DD-r2SCANH predicts that Sr2ScSbO6 (I4/m) has a calculated minimum direct energy gap of 6.891 eV.

CAM-B3LYP gives AsSeBr (P21/m) a calculated minimum direct energy gap of 3.949 eV.

TASK predicts that Pb4Ge2SeTe5 (P3m1) (on the lattice of Pb4Sn2SeTe5) has a calculated minimum direct energy gap of 1.403 eV.

HSE06 predicts that monoclinic Cu$_2$ZnSiS$_2$Te$_2$ (C2) (under biaxial strain of +1.5% in the (001) plane, other dimensions fixed) has a calculated minimum direct energy gap of 1.697 eV, an energy relative to the unstrained structure of 4.367 meV atom⁻¹ and a ⟨σ$_∥$⟩ (tension positive) of 2.024 GPa.

HSE06 gives AlB4N5 (Imm2) (at 6 GPa) a calculated minimum direct energy gap of 4.724 eV.

HSE06 gives BaHfN2 (I-42d) (on the lattice of BaTiN2) a calculated minimum direct energy gap of 3.496 eV. When unstrained BaHfN2 (P4/nmm) is measured, the smallest direct gap is 2.18 eV (298 K, diffuse reflectance).

RS-DDH gives Na6OSI2 (Fm-3m) a calculated minimum direct energy gap of 4.223 eV.

MN12-SX predicts that SiTe (Cmc21) (-3% biaxial strain in the (010) plane, other dimensions held) has a calculated minimum direct energy gap of 1.182 eV.

CAM-B3LYP predicts that 1T-hafnium(IV) selenide (P$\bar{3}$m1) has a calculated minimum direct energy gap of 4.817 eV. When it is measured, the smallest direct gap is 2.02 eV (1T, reflectivity).

HSE06 predicts that orthorhombic CdZn$_3$Se$_3$Te (Pmm2) (uniaxially strained by +2.4% along [010]) has a calculated minimum direct energy gap of 1.716 eV, an energy relative to the unstrained structure of 2.967 meV atom⁻¹ and a longitudinal stress in uniaxial tension (+) or compression (−) of 1.513 GPa.

HSE06+D3(BJ) predicts that trigonal HfZr$_4$S$_3$Se$_7$ (P3m1) (uniaxially strained by +2% along [11$\bar{2}$0]) has a calculated minimum direct energy gap of 1.508 eV.

HSE06 gives tetragonal Sr$_2$MgCrO$_6$ (I4/m) (remark: doubtful) a calculated minimum direct energy gap of 1.540 eV.